Computed values

GGA-PBEsol run on SrAg2GaGe (Imm2) (remark: without LO-TO splitting) finished: highest zone-center phonon frequency = 208 cm⁻¹
GGA-PBEsol run on CoNiZnSi (F-43m) finished: density = 8.027 g/cm³, mean distance to the nearest neighbour = 2.421 Å, lattice constant a = 5.590 Å, mean distance from the Si site to its 12 nearest neighbours = 2.545 Å
GGA-PBEsol run on LaGa6AlN8 (P-42m) finished: lowest optical phonon at the zone centre (negative if imaginary) = 92.15 cm⁻¹, mean electronic relative permittivity = 6.657, mean lattice thermal conductivity at 300 K = 19.04 W/(m K), lattice thermal conductivity across the c axis at 300 K = 22.56 W/(m K), lattice thermal conductivity along the c axis at 300 K = 11.99 W/(m K), mean lattice thermal conductivity at 300 K with a single isotope of each element = 19.70 W/(m K)
rVV10 run on HgAlSI (P3m1) finished: hole mass (harmonic mean over directions) = 0.548 m_e, shear modulus (Hill average) = 11.82 GPa, Young's modulus (Hill average) = 30.48 GPa, elastic constant C11 = 68.44 GPa, elastic constant C12 = 21.22 GPa
GGA-PBEsol run on KGaSe2 (I4/mcm), lattice parameters set to KGaPo2 values finished: lowest optical phonon at the zone centre (negative if imaginary) = -40.40 cm⁻¹
MACE-MPA-0 (machine-learned potential) run on Ba2HgO3 (R-3m) finished: elastic constant C44 = 7.09 GPa, Poisson's ratio (Hill average) = 0.391, longitudinal speed of sound in a polycrystal = 3.483 km/s, transverse speed of sound in a polycrystal = 1.473 km/s, elastic Debye temperature = 173.3 K
GGA-PBEsol run on AuSbO4 (C2/c) finished: volume = 16.5 Å³ per atom
GGA-PBEsol run on ferrous pyrophosphate (Fe2P2O7) (C2/m) (remark: without LO-TO splitting) finished: highest zone-center phonon frequency = 1124 cm⁻¹
DFT-LDA run on Ga2Al2NSb3 (Cm) finished: volume = 22.6 Å³ per atom
r²SCAN run on In4NSbAs2 (Pm) finished: mean distance from As to its 4 nearest neighbours = 2.647 Å, mean distance from Sb to its 4 nearest neighbours = 2.775 Å
WC run on L12-ordered Au3Cu finished: volume = 15.8 Å³ per atom [experimental value: volume 15.76 Å³/atom (diffraction)]
optB88-vdW run on Si2SSe3 (C2) finished: hole mass (harmonic mean over directions) = 1.009 m_e